DFT results

Calculations on hexagonal Ni$_{12}$Yb$_2$P$_7$ (No. 174) with r2SCAN yield a volume of 12.1 Å³ per atom. Measurements on it find a volume of 12.36 Å³/atom (diffraction). Calculations on LaPtAl2 (Cmcm) with r2SCAN yield a volume of 21.4 Å³ per atom. Calculations on orthorhombic Pt$_3$V$_2$ (No. 63) with r²SCAN+D4 yield a volume of 14.3 Å³ per atom. With r2SCAN, we obtain for monoclinic Nb$_4$ThC$_5$ (No. 12) a volume of 12.9 Å³ per atom. With r²SCAN+rVV10, we obtain for trigonal Ca$_2$RaCl$_6$ (No. 162) a volume of 32.1 Å³ per atom. With r²SCAN+rVV10, we obtain for trigonal HfTl$_2$F$_6$ (No. 164) a volume of 16.6 Å³ per atom. Calculations on orthorhombic InLaTe$_2$ (No. 59) with HSE06 yield a volume of 31.3 Å³ per atom. With r²SCAN+rVV10, we obtain for tetragonal MnLi$_3$PS (No. 129) a volume of 15.7 Å³ per atom.